DFT results

1. monoclinic Ga₇N₈Se [No. 8], middle pair: DFT (LDA) theoretical max. energy gap near EF 1.111 eV, theoretical E_LUMO − E_HOMO 1.111 eV
2. orthorhombic Cu₃S₄Sb [No. 31], W_{Sb} center, 1 in 4: DFT-r2SCAN a 7.541 Å, cell length b 6.507 Å, cell parameter along the c axis 6.255 Å, average bond length at the dopant site (4 nearest neighbors) 2.248 Å, per-atom volume change ΔV/V0 -0.871 %
3. TaPd2 [Immm], Fe substituting for Pd, 1 in 18: r2SCAN+rVV10 (remark: doubtful: it includes the strain energy of another functional's geometry) energy of substitution 1.35 eV
4. tetragonal RbMg₄Bi₃ intermetallic [No. 123], neutral Vac_{Rb} center, 32-atom cell: PBEsol+D3(BJ) theoretical max. energy gap near EF 0.480 eV, theoretical E_LUMO − E_HOMO 0.000 eV
5. monoclinic Hg₃SeTe₅Zn₃ [No. 6], neutral Vac_{Hg} center (site 2 of 3), 24-atom cell, from the pure elements: DFT-r2SCAN E_form 1.65 eV
6. niobium oxide dibromide, isolated sheet: DFT (LDA) (remark: doubtful) theoretical max. energy gap near EF 0.874 eV
7. rhombohedral yttrium molybdenum oxide Y₆MoO₁₂ [No. 148], Ti_{Y} center, 1 in 12: WC theoretical max. energy gap near EF 2.349 eV, theoretical E_LUMO − E_HOMO 0.148 eV
8. selenium, (001)-oriented film, about 11 Å thick, with S for the outermost Se: HSE06+D3(BJ) theoretical energy gap 0.00 eV
9. tetragonal Sc₄AuGa₃ intermetallic [No. 123], (110) facet, 4.7 Å film: r2SCAN+D3(BJ)-ATM workfunction 3.84 eV
10. PbBiO2F [P21/m], (100) surface, 12.3 Å film: DFT-HSE06 γ_surf 0.23 J/m²
11. tetragonal Ti₃Co₅Al₂ intermetallic [No. 123]: DFT-PBEsol electronic DOS in a window of about ±0.2 eV centered on the Fermi energy 0.708 states/eV per atom, near-EF spin polarization 16.60 %, VRH shear modulus G 79.34 GPa, modulus of elasticity (Hill average) 208.1 GPa, C11 250.5 GPa, C12 168.3 GPa
12. LaPt2Zn2 [I4/mmm], Ga substituting for Zn, 10% Ga: DFT-r2SCAN electronic DOS in a window of about ±0.4 eV centered on the Fermi energy 0.443 states/eV per atom
13. hexagonal sodium peroxide [No. 194], (11-20) facet, 7.4 Å film: DFT-r2SCAN conduction band minimum below the vacuum level 0.83 eV
14. Sc2ZrNi4Si4 [Immm], Ge substituting for Si (9-fold site), 25% Ge: rSCAN electronic DOS in a window of about ±0.4 eV centered on the Fermi energy 0.486 states/eV per atom
15. hexagonal Mg₃In intermetallic [No. 194], Pb_{In} center, 1 in 12: DFT-HSE06 electronic DOS in a window of about ±0.4 eV centered on the Fermi energy 0.385 states/eV per atom
16. tetragonal ScHfCoZn intermetallic [No. 99], Zr_{Hf} center, 25% Zr: MS-B86bl (remark: doubtful) total magnetic moment per cell 2.481 Bohr magnetons, highest spin moment of any atom 1.219 Bohr magnetons
17. In3Ga3P5As [Pm], Sn substituting for Ga (site 1 of 3), 1 in 6: DFT-r2SCAN a 7.098 Å, cell length b 4.078 Å, cell parameter along the c axis 9.960 Å, average bond length at the dopant site (4 nearest neighbors) 2.601 Å, per-atom volume change ΔV/V0 2.828 %
18. hexagonal CaLa₂Ag₆ intermetallic [No. 191], (10-10) facet, 14.3 Å film: r2SCAN+SOC workfunction 3.43 eV
19. hexagonal Mo₂Ru₃Ni₃ intermetallic [No. 187]: DFT-r2SCAN electronic DOS in a window of about ±0.4 eV centered on the Fermi energy 0.789 states/eV per atom
20. monoclinic ordered In₀.₇₅Al₀.₂₅N [No. 6], Hg_{Al} center (site 1 of 2), 1 in 4: DSH (remark: doubtful: the k-mesh, or the interpolation on it, may be too coarse) theoretical E_LUMO − E_HOMO 0.000 eV
21. Zn2GaPN4 [I-4], (100) surface, 4.5 Å film: DFT-PBEsol conduction band minimum below the vacuum level 4.76 eV
22. Zn5S3Te2 [R3m], P substituting for S (site 3 of 3), 1 in 12: DFT (LDA) (remark: doubtful) total magnetic moment per cell 0.000 Bohr magnetons, highest spin moment of any atom 0.000 Bohr magnetons
23. Pb8S4Se3Te [P-1], neutral Te-on-Pb antisite (site 1 of 4), 32-atom cell, from the pure elements: PET-OMat-S (machine-learned potential) E_form 1.89 eV
24. delafossite CuO₂Y [No. 166]: BEEF-vdW theoretical max. energy gap near EF 2.866 eV, theoretical E_LUMO − E_HOMO 2.866 eV; vs measured: CuO2Y (phase not stated): optical gap = 3.5 eV
25. orthorhombic LaRhSn₂ intermetallic [No. 63], (100) facet, 6.8 Å film: HSE12s (remark: doubtful: it includes the strain energy of another functional's geometry) γ_surf 1.18 J/m²
26. orthorhombic ClI₂Zr [No. 38]: HSE06+D3(BJ) (remark: doubtful) theoretical max. energy gap near EF 0.830 eV
27. tetragonal thallium manganese tin telluride Tl₂MnSnTe₄ [No. 121]: DFT-r2SCAN (remark: not the ground state) average volume per atom 33.4 Å^3/atom; vs measured: volume = 31.72 Å³/atom (175 K, diffraction)
28. CoPd2 [Immm], (110) surface, 10.9 Å film: SevenNet-0 (machine-learned potential) γ_surf 1.35 J/m²
29. orthorhombic Ti₆WIr₅ intermetallic [No. 65], (010) facet, 6.4 Å film: DFT-r2SCAN γ_surf 2.19 J/m²
30. monoclinic BrCsHgI₂ [No. 11], (010) facet, 10.1 Å film: DFT-HSE06 theoretical energy gap 3.26 eV
31. MgV₅Ru₆ intermetallic, (001)-oriented film, about 13 Å thick ({110} on the underlying cubic axes), with Os for the outermost Ru: DFT-PBEsol theoretical energy gap 0.00 eV
32. tetragonal Sc₅Au₄In intermetallic [No. 123], (101) facet, 6.6 Å film: DFT-HSE06 theoretical energy gap 0.00 eV